{"compound": "hexagonal diamond Si", "space_group": "P63/mmc, no. 194", "system": "substitutional bismuth dopant, site fraction 1/36", "method": "GGA-PBE", "lattice parameter along the a axis [angstrom]": 3.886, "c [angstrom]": 6.378, "average distance from the impurity site to the 4 nearest atoms [angstrom]": 2.657, "ΔV/V (per-atom volumes) [%]": 2.085}
{"compound": "AsGa3Sb2", "space_group": "I-4m2, no. 119", "method": "r2SCAN meta-GGA", "lattice parameter along the a axis [angstrom]": 4.229, "c [angstrom]": 17.94}
{"compound": "PtSeSn", "space_group": "P213, no. 198", "method": "GGA-PBE", "lattice parameter along the a axis [angstrom]": 6.366}
{"compound": "α-Li3N", "system": "(0001) biaxial strain, ε∥ = +1%", "measured": "unstrained Li3N (Li3N type, hP4, P6/mmm): a = 3.665, c = 3.89 Å", "method": "GGA-PBE", "lattice parameter along the a axis [angstrom]": 3.671, "c [angstrom]": 3.861}
{"compound": "K3O8Ta", "space_group": "I-42m, no. 121", "measured": "a = 6.79, c = 7.9 Å (K3CrO8 type)", "method": "r2SCAN meta-GGA", "lattice parameter along the a axis [angstrom]": 6.812, "c [angstrom]": 7.767}
{"compound": "GeMg2O6Sn", "space_group": "R3, no. 146", "method": "GGA-PBEsol", "lattice parameter along the a axis [angstrom]": 5.131, "c [angstrom]": 13.86}
{"compound": "WMoGeSi3", "space_group": "Amm2", "method": "GGA-PBEsol", "lattice parameter along the a axis [angstrom]": 4.560, "cell parameter along the b axis [angstrom]": 4.567, "c [angstrom]": 7.920, "density ρ [g/cc]": 8.791, "average distance from each atom to its closest neighbor [angstrom]": 2.606, "minimum nearest-neighbour distance [angstrom]": 2.588}
{"compound": "L10 CuNi", "system": "manganese on the copper site, site fraction 1/16", "method": "GGA-PBE", "lattice parameter along the a axis [angstrom]": 2.519, "c [angstrom]": 3.570, "average distance from the impurity site to the 12 nearest atoms [angstrom]": 2.521, "ΔV/V (per-atom volumes) [%]": 0.153}
{"compound": "GePdPtSi", "space_group": "P21/m, no. 11", "system": "antimony on the germanium site, site fraction 1/8", "method": "GGA-PBEsol", "lattice parameter along the a axis [angstrom]": 5.643, "cell parameter along the b axis [angstrom]": 3.637, "c [angstrom]": 6.111, "average distance from the impurity site to the 8 nearest atoms [angstrom]": 2.762, "ΔV/V (per-atom volumes) [%]": 1.803}
{"compound": "BInP2", "space_group": "R3m, no. 160", "system": "silicon on the phosphorus site (3-fold site), (0001) biaxial strain ε∥ = -1% (ordered-cell indexing), 1 of 14 sublattice sites", "method": "GGA-PBE", "lattice parameter along the a axis [angstrom]": 3.646, "c [angstrom]": 19.12, "average distance from the impurity site to the 3 nearest atoms [angstrom]": 2.199, "ΔV/V (per-atom volumes) [%]": 0.580}
{"compound": "GaAlN2", "space_group": "P3m1", "system": "Zn substituting for Ga, 1 in 9", "method": "GGA-PBE", "lattice parameter along the a axis [angstrom]": 3.168, "c [angstrom]": 5.170, "average distance from the impurity site to the 4 nearest atoms [angstrom]": 2.025, "ΔV/V (per-atom volumes) [%]": 0.314}
{"compound": "MoSe4V", "space_group": "P-6m2, no. 187", "system": "bismuth on the molybdenum site, site fraction 1/4", "method": "PBE+D3(BJ)", "lattice parameter along the a axis [angstrom]": 3.390, "c [angstrom]": 12.30, "average distance from the impurity site to the 6 nearest atoms [angstrom]": 2.771, "ΔV/V (per-atom volumes) [%]": 4.806}
{"compound": "Fe2O3", "space_group": "R-3c, no. 167", "system": "nickel on the iron site, 12.5% Ni doping", "method": "DFT-LDA", "remark": "doubtful", "lattice parameter along the a axis [angstrom]": 4.691, "c [angstrom]": 13.04, "average distance from the impurity site to the 6 nearest atoms [angstrom]": 1.935, "ΔV/V (per-atom volumes) [%]": 0.450}
{"compound": "GeSi", "space_group": "R3m, no. 160", "system": "arsenic on the germanium site (site 3 of 5), site fraction 1/20", "method": "GGA-PBEsol", "lattice parameter along the a axis [angstrom]": 3.937, "c [angstrom]": 47.83, "average distance from the impurity site to the 4 nearest atoms [angstrom]": 2.437, "ΔV/V (per-atom volumes) [%]": -0.216}
{"compound": "CdZn3O4", "space_group": "P3m1", "method": "GGA-PBEsol", "lattice parameter along the a axis [angstrom]": 3.291, "c [angstrom]": 10.87}
{"compound": "InGaZnO4", "space_group": "R3m", "measured": "InGaZnO4 (R-3m): density 6.1 g/cm³ (single crystal, epitaxial film, X-ray reflectivity)", "method": "GGA-PBE", "lattice parameter along the a axis [angstrom]": 3.356, "c [angstrom]": 26.11, "density ρ [g/cc]": 6.140, "average distance from each atom to its closest neighbor [angstrom]": 2.009, "minimum nearest-neighbour distance [angstrom]": 1.938}
{"compound": "Co2Pd", "space_group": "Immm, no. 71", "system": "nickel on the cobalt site, 25% Ni doping", "method": "GGA-PBEsol", "lattice parameter along the a axis [angstrom]": 2.606, "cell parameter along the b axis [angstrom]": 3.475, "c [angstrom]": 7.937, "average distance from the impurity site to the 12 nearest atoms [angstrom]": 2.564, "ΔV/V (per-atom volumes) [%]": -0.021}
{"compound": "wolframite-type InNbO4", "system": "titanium on the niobium site, site fraction 1/4", "method": "r2SCAN meta-GGA", "lattice parameter along the a axis [angstrom]": 4.831, "cell parameter along the b axis [angstrom]": 5.797, "c [angstrom]": 5.167, "average distance from the impurity site to the 6 nearest atoms [angstrom]": 1.985, "ΔV/V (per-atom volumes) [%]": -0.584}
{"compound": "FeB-type TiSi", "space_group": "Pnma", "measured": "a = 6.55, b = 3.64, c = 4.99 Å (published cell of synthetic TiSi, on the paper's own axes), density 4.21 g/cm³ (X-ray)", "method": "GGA-PBEsol", "lattice parameter along the a axis [angstrom]": 6.459, "cell parameter along the b axis [angstrom]": 3.626, "c [angstrom]": 4.968, "density ρ [g/cc]": 4.336, "average distance from each atom to its closest neighbor [angstrom]": 2.470, "minimum nearest-neighbour distance [angstrom]": 2.394}
{"compound": "As2Ga2In3Sb3", "space_group": "Cm, no. 8", "system": "selenium on the arsenic site (next to 3 Ga and 1 In), site fraction 1/6", "method": "GGA-PBEsol", "lattice parameter along the a axis [angstrom]": 14.62, "cell parameter along the b axis [angstrom]": 4.389, "c [angstrom]": 10.73, "average distance from the impurity site to the 4 nearest atoms [angstrom]": 2.672, "ΔV/V (per-atom volumes) [%]": 1.098}
{"compound": "GeSb2Se4", "space_group": "R3m, no. 160", "method": "rVV10", "lattice parameter along the a axis [angstrom]": 4.088, "c [angstrom]": 39.51}
{"compound": "NiAuIn2", "space_group": "C2/m", "system": "Pt substituting for Ni (next to 2 Au, 6 In and 2 Ni), 16.7% Pt", "method": "GGA-PBEsol", "lattice parameter along the a axis [angstrom]": 10.90, "cell parameter along the b axis [angstrom]": 9.038, "c [angstrom]": 5.474, "average distance from the impurity site to the 10 nearest atoms [angstrom]": 2.770, "ΔV/V (per-atom volumes) [%]": 1.506}
{"compound": "AlGa2N3", "space_group": "Imm2, no. 44", "method": "GGA-PBEsol", "lattice parameter along the a axis [angstrom]": 3.155, "cell parameter along the b axis [angstrom]": 9.462, "c [angstrom]": 4.455}
{"compound": "LiNbO3-type MnO3Ti", "measured": "a = 5.205, c = 13.699 Å (II, 298 K)", "method": "GGA-PBE", "lattice parameter along the a axis [angstrom]": 5.181, "c [angstrom]": 14.02}